rhombohedral Hf4Nb2ZnB10 (R-3m, rhombohedral) by r2SCAN meta-GGA -> heat of formation -0.9 eV atom⁻¹
orthorhombic BeGeN2 (Pna21, orthorhombic) by r2SCAN meta-GGA -> heat of formation -0.7 eV atom⁻¹
h-Cr7C3 (P63mc, hexagonal) by r2SCAN meta-GGA -> heat of formation 0.1 eV atom⁻¹; vs measured: Cr7C3 (phase not stated): formation enthalpy -38.7 kcal/mol (298 K)
hexagonal Ta3Re2CoSi3 (P-62m, hexagonal) by r2SCAN meta-GGA -> heat of formation -0.5 eV atom⁻¹
orthorhombic Ca3Hf2O7 (Cmc21, orthorhombic) by r2SCAN meta-GGA -> heat of formation -3.6 eV atom⁻¹
hexagonal Hf6PtAlSb (P-6, hexagonal) by r2SCAN meta-GGA -> heat of formation -0.6 eV atom⁻¹
triclinic Li7CuTe2O10 (P-1, triclinic) by r2SCAN meta-GGA -> heat of formation -1.7 eV atom⁻¹
YPt2O4 (I41/a) by r2SCAN meta-GGA -> heat of formation -1.8 eV atom⁻¹
hexagonal Ti9Zn3Ga2C4 (P-6m2, hexagonal) by r2SCAN meta-GGA -> heat of formation -0.6 eV atom⁻¹
rhombohedral ordered Ge0.125Si0.875N2 (R-3, rhombohedral) by r2SCAN meta-GGA -> heat of formation -0.5 eV atom⁻¹
DyAl2Si (Cmcm) by r2SCAN meta-GGA -> heat of formation -0.4 eV atom⁻¹
tetragonal LaSc26Bi13 (P4mm, tetragonal) by r2SCAN+rVV10 -> heat of formation -0.6 eV atom⁻¹
Ta3P (I-4) by r2SCAN meta-GGA -> heat of formation -0.6 eV atom⁻¹
tetragonal BaAcFe2O5 (P4/mmm, tetragonal) by r2SCAN meta-GGA -> heat of formation -2.5 eV atom⁻¹
Sc6CuSn2 (P-62m) by r2SCAN+rVV10 -> heat of formation -0.5 eV atom⁻¹
Hf4Os3Zn (R-3m) by r2SCAN meta-GGA -> heat of formation -0.6 eV atom⁻¹
hexagonal Ba2TiO4 (P6222, hexagonal) by r2SCAN meta-GGA -> heat of formation -3.2 eV atom⁻¹; vs measured: Ba2TiO4 (P21/c): formation enthalpy -2243 kJ/mol (298 K)
monoclinic Ba9SnO10 (P21, monoclinic) by DFT (PBEsol) -> heat of formation -2.5 eV atom⁻¹
tetragonal NaLaO2 (I41/amd, tetragonal) by r2SCAN meta-GGA -> heat of formation -2.9 eV atom⁻¹
beta-MgPd3 by r2SCAN meta-GGA -> heat of formation -0.5 eV atom⁻¹
orthorhombic ordered Ge0.2Si0.8C (Cmc21, orthorhombic) by r2SCAN+rVV10 -> heat of formation -0.2 eV atom⁻¹
triclinic Na7CuTe2O10 (P-1, triclinic) by r2SCAN meta-GGA -> heat of formation -1.6 eV atom⁻¹
hexagonal Nb3N2 (P6322, hexagonal) by r2SCAN+rVV10 -> heat of formation -1.2 eV atom⁻¹
D019 YAl3 (P63/mmc) by r2SCAN meta-GGA -> heat of formation -0.5 eV atom⁻¹; vs measured: formation enthalpy -185.6 kJ/mol (Calvet calorimetry)